{"formula": "aluminum niobate", "sg": "P21212", "xc": "HSE06", "average volume per atom [A^3/atom]": 10.1}
{"formula": "Mg3La3Pt2Pd", "sg": "P-62m", "xc": "PET-MAD-S 1.6 (machine-learned potential)", "average volume per atom [A^3/atom]": 23.7}
{"formula": "Fe3SnGe", "sg": "R-3m", "xc": "PET-OMat-S (machine-learned potential)", "average volume per atom [A^3/atom]": 15.1}
{"formula": "Pb3AgLa5", "sg": "P63/mcm", "xc": "PBEsol", "average volume per atom [A^3/atom]": 31.0}
{"formula": "PbSnSr2H12", "sg": "R-3", "xc": "r²SCAN", "average volume per atom [A^3/atom]": 11.7}
{"formula": "ZnVO3", "sg": "Cmcm", "xc": "HSE06", "average volume per atom [A^3/atom]": 13.9}
{"formula": "AcHO2", "sg": "P21", "xc": "SevenNet-l3i5 (machine-learned potential)", "remark": "doubtful", "average volume per atom [A^3/atom]": 14.8}
{"formula": "PdRh2Si2", "sg": "P4/mbm", "xc": "SevenNet-0 (machine-learned potential)", "average volume per atom [A^3/atom]": 13.8}
{"formula": "Cs2AsF5", "sg": "I4mm", "xc": "r²SCAN", "average volume per atom [A^3/atom]": 22.5}
{"formula": "GaAlSe3", "sg": "Cc", "xc": "HSE06", "average volume per atom [A^3/atom]": 28.2}
{"formula": "CoMnGe", "sg": "P63/mmc", "xc": "r²SCAN", "remark": "doubtful", "average volume per atom [A^3/atom]": 12.7}
{"formula": "Zn3Ru", "sg": "I4/mmm", "xc": "PBEsol", "average volume per atom [A^3/atom]": 13.3, "measured": "volume = 13.80 Å³/atom (293 K, diffraction)"}